How well do first-principles methods describe C8H10O3 (P-1)?

Volume. Experiment gives 9.62 Å³/atom (293 K, diffraction). Calculations give 8.64 Å³/atom with r²SCAN+rVV10.